Calculated properties

According to EAM (force field), TiMoCo2Al4 in Pmm2 has a G_Hill of 38.61 GPa and a VRH-averaged elastic modulus E of 102.8 GPa.

According to r²SCAN+D3(BJ), InGaSe2 in P-6m2 has a G_Hill of 18.38 GPa, a VRH-averaged elastic modulus E of 46.37 GPa, an elastic stiffness c11 of 84.92 GPa, an elastic stiffness c12 of 24.80 GPa and an elastic stiffness c13 of 11.40 GPa.

At the MACE-MPA-0 (machine-learned potential) level, ScAsO4 in I41/a shows a G_Hill of 57.54 GPa, a VRH-averaged elastic modulus E of 153.5 GPa, an elastic stiffness c11 of 303.8 GPa, an elastic stiffness c12 of 128.4 GPa, an elastic stiffness c13 of 99.93 GPa and an elastic stiffness c33 of 180.7 GPa.

According to GFN1-xTB (tight binding), In5YN6 in P31m has a G_Hill of 22.50 GPa, a VRH-averaged elastic modulus E of 60.00 GPa, an elastic stiffness c11 of 116.7 GPa, an elastic stiffness c12 of 60.08 GPa, an elastic stiffness c13 of 29.30 GPa and an elastic stiffness c33 of 86.25 GPa.

According to PET-OMat-S (machine-learned potential), Ta6PtAl in Pm-3 has a G_Hill of 74.12 GPa, a VRH-averaged elastic modulus E of 196.1 GPa, an elastic stiffness c11 of 347.0 GPa, an elastic stiffness c12 of 102.8 GPa and an elastic stiffness c44 of 52.43 GPa.

According to r2SCAN, In2Al2As3Bi in Pm has a G_Hill of 31.51 GPa, a VRH-averaged elastic modulus E of 79.99 GPa, a Hill-averaged Poisson ratio of 0.270, an aggregate compressional wave velocity VP of 4.311 km s⁻¹ and a shear sound speed (polycrystalline) of 2.422 km s⁻¹.

According to EAM (force field), TiWAl10 in P312 has a G_Hill of 21.17 GPa, a VRH-averaged elastic modulus E of 57.53 GPa, an elastic stiffness c11 of 106.7 GPa, an elastic stiffness c12 of 59.58 GPa, an elastic stiffness c13 of 44.07 GPa and an elastic stiffness c33 of 103.0 GPa.

At the Stillinger-Weber (force field) level, HgCd5Se2Te4 in P3m1 shows a G_Hill of 21.15 GPa, a VRH-averaged elastic modulus E of 54.95 GPa, an elastic stiffness c11 of 75.52 GPa, an elastic stiffness c12 of 32.84 GPa, an elastic stiffness c13 of 28.81 GPa and an elastic stiffness c33 of 78.74 GPa.

At the SevenNet-l3i5 (machine-learned potential) level, Ba2AlTaO6 in Fm-3m shows a G_Hill of 89.89 GPa, a VRH-averaged elastic modulus E of 227.9 GPa, a Hill-averaged Poisson ratio of 0.268, an aggregate compressional wave velocity VP of 6.211 km s⁻¹, a shear sound speed (polycrystalline) of 3.497 km s⁻¹ and an elastic Debye temperature θD of 491.7 K.

At the EAM (force field) level, TaFe2 in Fd-3m shows a G_Hill of 93.23 GPa, a VRH-averaged elastic modulus E of 245.6 GPa, an elastic stiffness c11 of 338.1 GPa, an elastic stiffness c12 of 167.2 GPa, an elastic stiffness c44 of 98.79 GPa and a Hill-averaged Poisson ratio of 0.317. When TaFe2 (P63/mmc) is measured, the Young's modulus is 282 GPa (nanoindentation).

At the MACE-MPA-0 (machine-learned potential) level, Ru3Sb in Pmmn shows a G_Hill of 68.53 GPa, a VRH-averaged elastic modulus E of 187.3 GPa, a Hill-averaged Poisson ratio of 0.366, an aggregate compressional wave velocity VP of 5.249 km s⁻¹, a shear sound speed (polycrystalline) of 2.410 km s⁻¹ and an elastic Debye temperature θD of 328.2 K.

According to PET-MAD-S 1.6 (machine-learned potential), Ti4CN3 in Pmmm has a G_Hill of 164.3 GPa, a VRH-averaged elastic modulus E of 404.9 GPa, a Hill-averaged Poisson ratio of 0.232, an aggregate compressional wave velocity VP of 9.480 km s⁻¹, a shear sound speed (polycrystalline) of 5.599 km s⁻¹ and an elastic Debye temperature θD of 865.3 K.

According to MACE-MPA-0 (machine-learned potential), Sc3TlN in Pm-3m has a G_Hill of 78.11 GPa, a VRH-averaged elastic modulus E of 186.4 GPa, an elastic stiffness c11 of 175.7 GPa, an elastic stiffness c12 of 64.04 GPa, an elastic stiffness c44 of 97.81 GPa and a Hill-averaged Poisson ratio of 0.193.

According to PBE, YGaN2 in P4/mmm has a G_Hill of 99.04 GPa, a VRH-averaged elastic modulus E of 244.3 GPa, an elastic stiffness c11 of 303.7 GPa, an elastic stiffness c12 of 55.60 GPa, an elastic stiffness c13 of 96.80 GPa and an elastic stiffness c33 of 269.7 GPa.

At the MACE-MPA-0 (machine-learned potential) level, RuCoNi in I4mm shows a G_Hill of 120.9 GPa, a VRH-averaged elastic modulus E of 308.0 GPa, an elastic stiffness c11 of 387.8 GPa, an elastic stiffness c12 of 123.4 GPa, an elastic stiffness c13 of 170.2 GPa and an elastic stiffness c33 of 340.4 GPa.

At the PET-OMat-S (machine-learned potential) level, Ta5Nb5Ge6 in Cm shows a G_Hill of 109.1 GPa, a VRH-averaged elastic modulus E of 274.0 GPa, a Hill-averaged Poisson ratio of 0.256, an aggregate compressional wave velocity VP of 5.481 km s⁻¹, a shear sound speed (polycrystalline) of 3.140 km s⁻¹ and an elastic Debye temperature θD of 404.5 K.

According to AM05, 2H-GaSb (lattice fixed to that of AlSb) has a G_Hill of 30.65 GPa, a VRH-averaged elastic modulus E of 75.54 GPa, an elastic stiffness c11 of 92.48 GPa, an elastic stiffness c12 of 29.75 GPa, an elastic stiffness c13 of 18.32 GPa and an elastic stiffness c33 of 105.7 GPa. Experimentally, unstrained GaSb (F-43m) has a shear modulus of 34 GPa (polycrystal, 298 K). Experimentally, unstrained GaSb (zincblende, F-43m) has a Young's modulus of 88 GPa (isotropic polycrystal average).

According to MACE-MPA-0 (machine-learned potential), BaCa2Bi2 in Cmc21 has a G_Hill of 15.70 GPa and a VRH-averaged elastic modulus E of 39.68 GPa.

At the PBE level, zincblende ZnS in F-43m shows a G_Hill of 33.20 GPa, a VRH-averaged elastic modulus E of 86.04 GPa, an elastic stiffness c11 of 97.43 GPa, an elastic stiffness c12 of 56.56 GPa and an elastic stiffness c44 of 45.97 GPa. Experiment gives it a shear modulus of 31.2 GPa (β), a Young's modulus of 75 GPa (zincblende), a C11 of 104.6 GPa (cubic, 293 K), a C12 of 67 GPa (cubic) and a C44 of 44.83 GPa (cubic, single crystal, 300 K, ultrasonic).

According to PET-MAD-S 1.6 (machine-learned potential), YMg2 in P6/mmm has a G_Hill of 22.71 GPa, a VRH-averaged elastic modulus E of 55.84 GPa, an elastic stiffness c11 of 80.01 GPa, an elastic stiffness c12 of 18.49 GPa, an elastic stiffness c13 of 17.09 GPa and an elastic stiffness c33 of 51.24 GPa.

According to PBE, elpasolite Cs2NaYF6 in Fm-3m has a G_Hill of 16.57 GPa, a VRH-averaged elastic modulus E of 42.21 GPa, an elastic stiffness c11 of 49.69 GPa, an elastic stiffness c12 of 21.85 GPa and an elastic stiffness c44 of 18.61 GPa.

At the PET-OMat-S (machine-learned potential) level, NiAg3 in Pm-3m (lattice fixed to that of PtAg3) shows a G_Hill of 22.96 GPa, a VRH-averaged elastic modulus E of 62.41 GPa, an elastic stiffness c11 of 88.67 GPa, an elastic stiffness c12 of 66.23 GPa, an elastic stiffness c44 of 36.94 GPa and a Hill-averaged Poisson ratio of 0.359.

According to PBEsol, InGaAlP3 in P3m1 (lattice fixed to that of InGaAlAs3) has a G_Hill of 38.44 GPa, a VRH-averaged elastic modulus E of 89.80 GPa, an elastic stiffness c11 of 99.75 GPa, an elastic stiffness c12 of 19.66 GPa and an elastic stiffness c13 of 13.89 GPa.

According to SevenNet-0 (machine-learned potential), Ga5P4As in I-4m2 has a G_Hill of 28.66 GPa, a VRH-averaged elastic modulus E of 75.68 GPa, an elastic stiffness c11 of 109.5 GPa, an elastic stiffness c12 of 43.43 GPa, an elastic stiffness c13 of 55.31 GPa and an elastic stiffness c33 of 104.3 GPa.